First-principles data

Compound	Space group	System	measured	Functional	Remark	net spin moment [μ_B/atom]
CoFeNiPt	Pmmm, no. 47	-	Fe0.25Co0.25Ni0.25Pt0.25 (alloy, Fm-3m): saturation moment per atom 1.464 μB (magnetization isotherm at 50 K)	PBE	-	1.38
HIV	P6_3/mmc, no. 194	pressure: 6 GPa	-	r²SCAN+rVV10	-	1.00
CaMn2Pb2	I4/mmm, no. 139	FM state	-	r²SCAN+rVV10	-	1.61
Ge2O6TlV	C2/c, no. 15	-	-	r2SCAN	-	0.20
AlF5Fe	Immm, no. 71	uniaxial strain ε = +2.25% along [010]	-	PBE+U	-	0.57
AlCoFe2	P4/mmm, no. 123	-	-	PBE	-	1.43
CaVMn2O7	Pmmn	-	-	r2SCAN	-	0.64
TiMo3Co8	P-4m2	-	-	r2SCAN	-	1.31
BiRuFe2O6	R3	-	-	WC	-	0.10
AuCuV2Te4	P-6m2	-	-	AM05	-	0.52
BiFeMoP	P3m1, no. 156	-	-	PBEsol	-	0.34
Ba2LaNi3O7	Pmmm, no. 47	-	-	optB88-vdW	-	0.16
S4Se2V3	P-3m1, no. 164	+1.5% [11-20] uniaxial strain, lateral dimensions fixed	-	PBE+D3(BJ)	doubtful	0.16
Co	Fm-3m	+1.5% uniaxial strain along [111]	unstrained Co (fcc, Fm-3m): saturation moment per atom 1.751 μB (extrapolated from measurements above the hcp-fcc transformation)	r2SCAN	-	1.86
CdFeTe2	P-4m2	+3% biaxial strain in the (001) plane	-	PBE	-	0.00
CoCu	Pmmn, no. 59	-	-	PBE	-	0.76